Benchmark for C11H6AgNO4 (P-1)

Volume. Calculations give 9.81 Å³/atom with r2SCAN+rVV10. Measurements give 10.33 Å³/atom (293 K, diffraction).